First-principles data

monoclinic O2Zr [P2_1/c]; LDA; computed bandgap: 3.45 eV [observed: band gap 5.5 eV]
Cs2SnBr2I4 [Imm2], -1.6% uniaxial strain along [001]; PET-OMAD-S (machine-learned potential); V/N: 40.3 Å^3/atom